Computed values

## monoclinic yttrium monosilicide in P21/m, No. 11
DFT (r2SCAN) results
volume: 21.7 Å³/atom

## tetragonal Y4Ni2AlGa in P4/mmm, No. 123
SevenNet-l3i5 (machine-learned potential) results
volume: 21.3 Å³/atom

## monoclinic CaCuAuSiSe4 in C2, No. 5
DFT-PBEsol results
volume: 22.6 Å³/atom

## tetragonal ZrTa2Si2 in P4/mbm, No. 127
DFT-PBEsol results
volume: 16.2 Å³/atom

## monoclinic Ca3Zn2Ge4 in C2/m, No. 12
DFT-PBEsol results
volume: 20.6 Å³/atom

## tetragonal indium monobismuthide in P4/nmm, No. 129
OFR2 results
volume: 29.9 Å³/atom
observed: volume = 29.88 Å³/atom (diffraction)

## MgGeAsP in I212121
HSE12 results
volume: 23.0 Å³/atom

## monoclinic Sr2Ag2In in C2/c, No. 15
DFT (r2SCAN) results
volume: 28.3 Å³/atom

## orthorhombic Ca3LaGe2 in Pmc21, No. 26
PET-MAD-S 1.6 (machine-learned potential) results
volume: 28.3 Å³/atom

## tetragonal Pd2ZrSi2 in I4/mmm, No. 139
MS-B86bl results
volume: 15.8 Å³/atom

## monoclinic Sr3CaZr4O12 in Pm, No. 6
PET-MAD-S 1.6 (machine-learned potential) results
volume: 13.6 Å³/atom

## rhombohedral RuNi2Cu2 in R-3m, No. 166
r²SCAN+rVV10 results
volume: 11.5 Å³/atom

## tetragonal MnGa3 in P42/mnm, No. 136
DFT-PBEsol results
volume: 15.9 Å³/atom

## trigonal HfSeTe in P-3m1, No. 164
rev-vdW-DF2 results
volume: 27.5 Å³/atom

## cubic MgCd3Te4 in P-43m, No. 215
MACE-MPA-0+D3(BJ) (machine-learned potential) results
volume: 34.7 Å³/atom

## tetragonal ZrSnO4 in I41md, No. 109
rigid-ion Morse (force field) results
volume: 12.4 Å³/atom